DFT results

## YVCo₃ (P3̄m1)
r2SCAN results
remark: the magnetic order is undecided
maximum local moment m_max: 1.88 Bohr magnetons
spontaneous magnetization: 0.33 T
magnitude of the spin polarisation P at the Fermi energy: 2 %

## Au₂GeMoO₆ (P1̄)
r2SCAN+rVV10 results
heat of formation: -1.34 eV atom⁻¹

## FePO4 (P-1)
r2SCAN+U results
bulk modulus K: 81 GPa
experiment: FePO4 (P3121): bulk modulus 24.2 GPa (high-pressure neutron powder diffraction)

## Cs₂Na₂Tc₂O₃(PO₄)₂ (P1̄)
HSE06 results
computed energy band gap: 2.96 eV

## Ba₂Mn₂Zn₂As₂Te₃ (I4̄m2)
r2SCAN+rVV10 results
calculated density: 5.79 g/cm3
decomposition energy (negative if stable): 46 meV per atom
energy of cohesion: 3.57 eV atom⁻¹

## Cu₂SiO₄ (I4₁/a)
r2SCAN results
calculated density: 4.67 g/cm3
decomposition energy (negative if stable): 147 meV per atom
energy of cohesion: 4.99 eV atom⁻¹

## MgHg3Te4 (P-43m)
r2SCAN+rVV10 results
G: 13 GPa
modulus of elasticity: 36 GPa

## Ti4B2N (P21)
r2SCAN results
heat of formation: -1.11 eV atom⁻¹

## Sr3NiO5 (P4/mmm)
r2SCAN+U results
maximum local moment m_max: 0.80 Bohr magnetons
spontaneous magnetization: 0.00 T
magnitude of the spin polarisation P at the Fermi energy: 96 %
FM stabilisation energy against the most favourable competing order: 6 meV per magnetic atom

## AgRuTaO₅ (P2₁/c)
r2SCAN results
magnetization M: 0.00 μB/atom

## Ta₂Ni₄Ir₃Se (Immm)
r2SCAN+rVV10 results
calculated density: 14.41 g/cm3
energy of cohesion: 6.68 eV atom⁻¹
total density of states (TDOS) at E_F: 0.346 per eV per atom

## V3Zn (Pm-3n)
r2SCAN results
magnetization M: 0.00 μB/atom

## Ni₅GeO₄(BO₃)₂ (P2₁/c)
r2SCAN+U results
average volume per atom: 9.2 A^3/atom

## cubic LaCoO3 (Pm-3m)
r2SCAN results
first-stage gravimetric O₂ release capacity: 9.8 %

## Pb₅Se₄Cl₂ (C2/m)
r2SCAN+rVV10 results
average volume per atom: 30.8 A^3/atom

## MnAl₂ (P4/mmm)
r2SCAN results
magnetization M: 0.00 μB/atom